Simulation summary

r2SCAN run on tetragonal Ba₄NiFeMo₂O₁₂ in P4/mmm finished: highest magnetic moment on any atom = 3.74 μ_B, μ_0M_s = 0.09 T, magnitude of the spin polarisation of the Fermi-level density of states = 100 %, FM stabilisation energy against the most favourable competing order = -10 meV per magnetic atom
r2SCAN run on cubic CoRh₂Zn in Fm3̄m finished: highest magnetic moment on any atom = 2.45 μ_B, μ_0M_s = 0.86 T, FM stabilisation energy against the most favourable competing order = 199 meV per magnetic atom
r2SCAN run on WCo2Zn in Fm-3m finished: highest magnetic moment on any atom = 1.13 μ_B, μ_0M_s = 0.47 T, magnitude of the spin polarisation of the Fermi-level density of states = 95 %, FM stabilisation energy against the most favourable competing order = 98 meV per magnetic atom
r2SCAN+rVV10 run on hexagonal TlGeTa₂Te₂ in P6₃/mmc (remark: the magnetic order is undecided) finished: highest magnetic moment on any atom = 0.26 μ_B, μ_0M_s = 0.00 T, magnitude of the spin polarisation of the Fermi-level density of states = 0.00 %, FM stabilisation energy against the most favourable competing order = -2.2 meV per magnetic atom
r2SCAN+rVV10 run on hexagonal Hf₃CoCu₅ in P6̄2m finished: highest magnetic moment on any atom = 0.85 μ_B, μ_0M_s = 0.00 T, magnitude of the spin polarisation of the Fermi-level density of states = 0.00 %, FM stabilisation energy against the most favourable competing order = -10 meV per magnetic atom
r2SCAN run on Na2NiAl10O17 in R-3m finished: highest magnetic moment on any atom = 1.63 μ_B, μ_0M_s = 0.00 T, FM stabilisation energy against the most favourable competing order = -4 meV per magnetic atom
r2SCAN run on tetragonal NaRu₅Zn₂Al₂As in P4/nmm (remark: the magnetic order is undecided) finished: highest magnetic moment on any atom = 0.47 μ_B, μ_0M_s = 0.00 T, magnitude of the spin polarisation of the Fermi-level density of states = 0.00 %, FM stabilisation energy against the most favourable competing order = -2 meV per magnetic atom
r2SCAN+U run on orthorhombic manganese(II) fluoride in Pca2₁ finished: highest magnetic moment on any atom = 4.25 μ_B, μ_0M_s = 0.00 T, FM stabilisation energy against the most favourable competing order = -11.2 meV per magnetic atom; vs experiment: MnF2 (rutile, P42/mnm): ordered moment = 5 μB (for Mn)
r2SCAN run on Co3Pt in P21/m finished: highest magnetic moment on any atom = 2.02 μ_B, μ_0M_s = 1.43 T, magnitude of the spin polarisation of the Fermi-level density of states = 67 %, FM stabilisation energy against the most favourable competing order = 32.8 meV per magnetic atom; vs experiment: Co3Pt (hexagonal, P63/mmc): saturation magnetisation = 1.38 T (298 K)
r2SCAN run on orthorhombic yttrium nickelate finished: highest magnetic moment on any atom = 1.32 μ_B, μ_0M_s = 0.22 T, FM stabilisation energy against the most favourable competing order = 11 meV per magnetic atom; vs experiment: YNiO3 (monoclinic distorted perovskite, insulating state, P21/c): ordered moment = 1.4 μB (powder, for Ni)
r2SCAN run on Y8AgSc7O16(O2)8 in Cm (remark: the magnetic order is undecided) finished: highest magnetic moment on any atom = 0.57 μ_B, μ_0M_s = 0.04 T
r2SCAN+rVV10 run on tetragonal Ni₂Mn₂Th₅N₉ in I4/mmm finished: highest magnetic moment on any atom = 2.40 μ_B, μ_0M_s = 0.00 T, magnitude of the spin polarisation of the Fermi-level density of states = 0.00 %, FM stabilisation energy against the most favourable competing order = -123 meV per magnetic atom
HSE06 run on Mg6MnO8 in Cmcm finished: highest magnetic moment on any atom = 2.64 μ_B, μ_0M_s = 0.00 T, FM stabilisation energy against the most favourable competing order = -1 meV per magnetic atom
r2SCAN+rVV10 run on CsTi2ZnBi5 in Cmmm (remark: the magnetic order is undecided) finished: highest magnetic moment on any atom = 0.30 μ_B, μ_0M_s = 0.00 T, magnitude of the spin polarisation of the Fermi-level density of states = 0.00 %, FM stabilisation energy against the most favourable competing order = -1 meV per magnetic atom
r2SCAN run on chalcopyrite copper iron sulfide finished: highest magnetic moment on any atom = 3.37 μ_B, μ_0M_s = 0.00 T, FM stabilisation energy against the most favourable competing order = -391 meV per magnetic atom; vs experiment: ordered moment = 3.85 μB (for Fe)
r2SCAN run on rhombohedral Ba₄IrO₆ in R3̄c finished: highest magnetic moment on any atom = 0.46 μ_B, μ_0M_s = 0.00 T, FM stabilisation energy against the most favourable competing order = -3 meV per magnetic atom